| Crystal | Space group | Case | Method | Calculated E_g [eV] | experiment |
|---|---|---|---|---|---|
| sodium chloride (NaCl) | - | (110) surface plane, 7.9 Å thin film | DFT-LDA | 4.18 | bulk NaCl (NaCl structure, Fm-3m): band gap = 8.5 eV (approximate value) |
| trigonal ordered Cd0.5Zn0.5Se | No. 156 | (11-20) surface plane, 8.3 Å thin film | HSE06@PBE | 2.60 | bulk Cd0.5Zn0.5Se (alloy, F-43m): band gap = 2.1 eV (experimental value quoted from Adachi's 2009 compilation) |
| Al3GaP4 | P-43m | - | PBE0 | 2.97 | - |
| boron phosphide (BP) | - | atomically thin sheet | r²SCANh | 1.47 | - |
| cubic gallium nitride | - | (110) surface plane, 7.9 Å thin film | HSE06@PBE | 2.76 | bulk GaN (zincblende, F-43m): band gap = 3.3 eV (0 K, direct) |
| monoclinic tantalum diarsenide (TaAs2) | No. 12 | (100) surface plane, 8.1 Å thin film | RPBE | 0.00 | - |
| orthorhombic vanadium-gallium (V3Ga) | No. 65 | (010) surface plane, 8.3 Å thin film | RPBE+SOC | 0.00 | bulk V3Ga (Pm-3n): band gap = 0 eV (a metal, no gap) |
| orthorhombic MoW2Ge2Si4 | No. 42 | (100) surface plane, 4.6 Å thin film | DFT (PBEsol) | 0.00 | - |
| antifluorite potassium hexachloroplatinate | - | - | HSE06@PBE | 3.14 | - |
| orthorhombic Ga2InPAs2 | No. 44 | (100) surface plane, 8.1 Å thin film | HSE06@PBE | 1.69 | - |
| orthorhombic Ga2S2Se | No. 44 | (100) surface plane, 7.5 Å thin film | HSE06@PBE | 3.21 | - |
| zirconium trialuminide (ZrAl3) | - | slab cut parallel to the (100) plane, about 8 Å thick, with iridium in place of the outermost aluminum | LDA (VWN) | 0.00 | - |